Calculated properties

With OFR2, we obtain for trigonal K4O6SSe [P3m1] (remark: doubtful: the cell and its end members may not have kept one structure) an energy of mixing from K2SO3 and K2SeO3 in the P-3m1 structure of 1.492 meV/atom. With r²SCAN, we obtain for cubic gold(I) sulfide [Pn-3m] a volume of 24.5 Å³/atom. In experiments on Au2S (Pn-3m), the volume is 21.09 Å³/atom (diffraction). With LDA, we obtain for tetragonal CaZn3Al4 intermetallic [P4/mmm] a density of states within about 0.2 eV of the Fermi level of 0.298 states/eV per atom. Calculations on cubic BN3Ti4 [Pm-3m] (constrained to the Hf4BN3 lattice) with LDA yield a density of states within about 0.2 eV of the Fermi level of 0.454 states/eV per atom. Calculations on SrHgF4 [P4/nmm] (2 + 2 superlattice) with r²SCAN yield an energy of formation of -2.93 eV/atom. With GGA-PBEsol, we obtain for monoclinic CsF6Ge2Na [Pm] a shear modulus (Hill average) of 4.01 GPa, a Young's modulus (Hill average) of 10.30 GPa, a Poisson's ratio (Hill average) of 0.285, a longitudinal speed of sound in a polycrystal of 2.117 km/s and a transverse speed of sound in a polycrystal of 1.161 km/s. Calculations on rock-salt gallium nitride [Fm-3m] (-2% axial strain in the [001] direction) with r²SCAN yield an energy relative to the unstrained cell of 3.312 meV/atom and a uniaxial stress, positive in tension of -5.625 GPa. With r²SCAN, we obtain for monoclinic magnesium scandium niobium oxide (Mg2ScNbO6) [C2/m] a volume of 11.2 Å³/atom.